At the MACE-MPA-0 (machine-learned potential) level, the neutral silicon self-interstitial in β-trisilicon tetranitride (28-atom supercell, N-rich conditions) shows a formation energy E_f of 7.23 eV.
As measured, bulk BPS4 (alloy, Ibam) has a band gap of 3.3 eV (UV-vis-NIR spectroscopy). According to PBE0@PBE, the (100) surface of BPS4 (boron thiophosphate) (I-4, no. 82) (10.6 Å slab) has a theoretical energy gap of 3.87 eV.
According to HSE06@PBE, a two-dimensional (2D) nanosheet of SbPO4 (antimony(III) phosphate) (P21/m, no. 11) (1 ML) has an ionisation energy of 7.62 eV.
At the LDA level, a neutral vacancy on the molybdenum sublattice (site 4 of 4) in Mo4SSe7 (P3m1, no. 156) (36-atom simulation cell, with respect to the elemental phases) (remark: doubtful: it includes the strain energy of another functional's geometry) shows a formation energy E_f of 5.68 eV.
At the PBE level, a neutral vacancy on the barium sublattice in BaSrTi2O6 (BST 50/50) (P4mm, no. 99) (40-atom simulation cell, with respect to the elemental phases) shows a formation energy E_f of 8.28 eV.
According to PBE, the (100) surface of BaPbSn2O6 (I-42m) (5.8 Å film) has a surface energy σ of 0.66 J/m².
At the rVV10 level, As2Ge3Sb6Sc6Te19 (Cm, no. 8) (small pair separation) shows a minimum As–As separation of 3.966 Å.
According to PBE+D3(BJ), S4Se2Sn3 (C2/m, no. 12) has an E_f of -0.49 eV/atom.